{"compound": "Ag2FeSnS4", "space_group": "I-42m", "method": "r²SCAN", "volume per atom [A^3/atom]": 22.9, "lab value": "volume 22.57 Å³/atom (diffraction)"}
{"compound": "monoclinic Cs2Pb2(CO3)2(O2)", "space_group": "C2/m, monoclinic", "method": "r²SCAN", "total magnetic moment per atom [μB per atom]": 0.00}
{"compound": "monoclinic Ir3As2P4", "space_group": "P2_1/c, monoclinic", "method": "r²SCAN", "volume per atom [A^3/atom]": 16.0}
{"compound": "hexagonal ordered Zr0.5Ti0.5B2", "space_group": "P6/mmm, hexagonal", "method": "r2SCAN, Reuss's bound at 300 K", "bulk modulus in the Reuss approximation at T = 300 K from the r2SCAN meta-GGA [GPa]": 239.5}
{"compound": "hexagonal SrInSi", "space_group": "P6_3/mmc, hexagonal", "method": "r²SCAN", "volume per atom [A^3/atom]": 27.6}
{"compound": "LiAlHf2N4", "space_group": "I-4m2", "system": "no spin", "method": "r²SCAN", "heat of formation [eV/atom]": -1.51}
{"compound": "orthorhombic Ag2Fe3O2F7", "space_group": "Ima2, orthorhombic", "method": "r2SCAN+U", "maximum local magnetic moment [Bohr magnetons]": 3.88, "saturation magnetization [T]": 0.00, "magnetic energy difference ΔE = E_other − E_FM (lowest-energy other order) [meV per magnetic atom]": -210}
{"compound": "triclinic RuP4 (ruthenium tetraphosphide)", "space_group": "P-1, triclinic", "method": "r2SCAN+rVV10", "total magnetic moment per atom [μB per atom]": 0.00}
{"compound": "rhombohedral Ba2CuReO6", "space_group": "R3m, rhombohedral", "method": "r²SCAN", "D_calc [g/cm³]": 7.51, "E_coh per atom [eV/atom]": 5.51}
{"compound": "monoclinic Cu2PtCl6", "space_group": "C2/m, monoclinic", "method": "r2SCAN+rVV10", "maximum local magnetic moment [Bohr magnetons]": 0.57, "saturation magnetization [T]": 0.00, "magnetic energy difference ΔE = E_other − E_FM (lowest-energy other order) [meV per magnetic atom]": -9}
{"compound": "defect chalcopyrite CdIn2Te4", "space_group": "I-4", "method": "r2SCAN+rVV10", "shear elastic modulus [GPa]": 15, "E [GPa]": 38}
{"compound": "rhombohedral ordered Sn0.5Ge0.5Te", "space_group": "R3m, rhombohedral", "method": "rev-vdW-DF2", "heat of formation [eV/atom]": -0.20}